{"compound": "rock-salt NaF", "space_group": "Fm-3m", "method": "SCAN", "E_form [eV per atom]": -2.98, "observed": "formation enthalpy = -137.1 kcal/mol, or -2.9727 eV/atom (villiaumite)"}
{"compound": "ferroelectric NaNO2", "method": "PBEsol, at 300 K with vibrations, on the crystal relaxed again in that", "average volume per atom [Å3/atom]": 14.0, "observed": "volume = 13.00 Å³/atom (30 K, diffraction)"}
{"compound": "1T-TiS2", "space_group": "P-3m1", "method": "vdW-DF-cx", "a-axis length [angstrom]": 3.366, "cell length c [angstrom]": 5.606, "observed": "a = 3.4, c = 5.69 Å (CdI2 type)"}
{"compound": "Tl2BiP2S7", "space_group": "C2/c", "method": "DFT-r2SCAN", "computed min. direct gap [eV]": 2.48}
{"compound": "K2Si2O5", "space_group": "Cc", "method": "DFT-PBEsol", "a-axis length [angstrom]": 16.578, "cell parameter along the b axis [angstrom]": 11.247, "cell length c [angstrom]": 9.990, "lattice angle β [degrees]": 116.65}
{"compound": "Mg3Cd", "space_group": "P63/mmc", "method": "LAK", "average volume per atom [Å3/atom]": 21.9}
{"compound": "o-LuFeO3", "method": "r2SCANh", "remark": "in its own antiferromagnetic order", "magnetic moment [Bohr magnetons per atom]": 0.00, "observed": "saturation moment per atom = 0.0108 μB (orthoferrite, in a saturating field, weak ferromagnetic moment of canted antiferromagnet)"}
{"compound": "CsMnBr3", "space_group": "No. 194", "method": "PBE+D3", "remark": "in its own antiferromagnetic order", "magnetic moment [Bohr magnetons per atom]": 0.00}
{"compound": "hcp Sc", "method": "r2SCAN, at 300 K with vibrations", "average volume per atom [Å3/atom]": 25.2, "observed": "volume = 25.00 Å³/atom (diffraction)"}
{"compound": "1T-PdTe2", "method": "rVV10", "a-axis length [angstrom]": 4.142, "cell length c [angstrom]": 5.302, "observed": "a = 4.037, c = 5.132 Å (merenskyite)"}
{"compound": "3R-CuInO2", "method": "BEEF-vdW", "computed VBM–CBM gap [eV]": 0.28}
{"compound": "K3Nb2AsSe11", "space_group": "No. 9", "method": "BEEF-vdW", "E_form [eV per atom]": -0.74}
{"compound": "CsCl-type LaAg", "space_group": "No. 221", "method": "B3LYP", "average volume per atom [Å3/atom]": 29.6, "observed": "volume = 26.58 Å³/atom (diffraction)"}
{"compound": "Ba2YGaTe5", "space_group": "No. 36", "method": "r2SCAN+D4", "a-axis length [angstrom]": 4.472, "cell parameter along the b axis [angstrom]": 20.263, "cell length c [angstrom]": 14.198, "observed": "a = 4.441, b = 20.035, c = 14.053 Å (153 K, diffraction, on the paper's own axes)"}
{"compound": "Na2Mg(CO3)2", "space_group": "R-3", "method": "LAK", "isotropic shear modulus [GPa]": 45.5, "tensile modulus (isotropic) [GPa]": 116, "Poisson's ratio of a randomly oriented polycrystal": 0.279, "C11 [GPa]": 207, "C12 [GPa]": 58.6, "C13 [GPa]": 43.2}
{"compound": "α-BiB3O6", "space_group": "C2", "method": "B3LYP", "remark": "it relaxed far from the starting structure", "computed VBM–CBM gap [eV]": 5.70, "observed": "band gap = 4.55 eV (single crystal)"}
{"compound": "Na2Ti6O13", "space_group": "No. 12", "method": "DFT-PBE", "computed min. direct gap [eV]": 3.01, "observed": "band gap = 3.5 eV (powder)"}
{"compound": "wurtzite-stannite Cu2CdGeS4", "space_group": "No. 31", "method": "rev-vdW-DF2", "E_form [eV per atom]": -0.45}
{"compound": "alpha-Dy2S3", "method": "revTPSS", "E_form [eV per atom]": -2.19}
{"compound": "rutile MgF2", "space_group": "P42/mnm", "method": "r2SCAN+D3", "ε_inf": 1.95, "observed": "electronic permittivity = 1.91 (rutile)"}
{"compound": "chalcopyrite CdGeAs2", "space_group": "I-42d", "method": "optB86b-vdW", "average volume per atom [Å3/atom]": 25.5}
{"compound": "cubic SrF2", "space_group": "No. 225", "method": "PBE0", "C33 [GPa]": 124, "C44 [GPa]": 31.3, "C66 [GPa]": 31.3, "observed": "C44 = 31.7 GPa"}
{"compound": "Re2P", "space_group": "No. 62", "method": "rev-vdW-DF2", "E_form [eV per atom]": -0.29}
{"compound": "RbY(TeO3)2", "space_group": "No. 62", "system": "single point on the r2SCAN geometry", "method": "HISS", "computed min. direct gap [eV]": 4.75}
{"compound": "AlB2-type TiB2", "method": "AM05", "a-axis length [angstrom]": 3.016, "cell length c [angstrom]": 3.176, "observed": "a = 3.03, c = 3.22 Å (hexagonal)"}
{"compound": "EuCdGeS4", "space_group": "No. 40", "method": "HSE06+D3", "E_form [eV per atom]": -1.15}
{"compound": "Na2O2", "space_group": "P-62m", "method": "MS2", "average volume per atom [Å3/atom]": 12.2, "observed": "volume = 12.40 Å³/atom (diffraction)"}
{"compound": "O3-LiVO2", "method": "PBE0", "a-axis length [angstrom]": 2.917, "cell length c [angstrom]": 14.513, "observed": "a = 2.841, c = 14.75 Å (layered)"}
{"compound": "tetragonal TlInSe2", "space_group": "No. 140", "method": "HSE06+D3", "a-axis length [angstrom]": 7.916, "cell length c [angstrom]": 6.782, "observed": "a = 8.075 Å"}
{"compound": "L12 Fe3Pt", "method": "AM05", "E_form [eV per atom]": -0.01}
{"compound": "Pd2Ga", "space_group": "No. 62", "method": "r2SCAN+rVV10", "energy required to separate the solid into free neutral atoms [eV per atom]": 4.63}
{"compound": "GdAlO3 perovskite", "space_group": "No. 62", "method": "PBE0", "bulk modulus B [GPa]": 203, "observed": "bulk modulus = 203 GPa (perovskite, isotropic aggregate)"}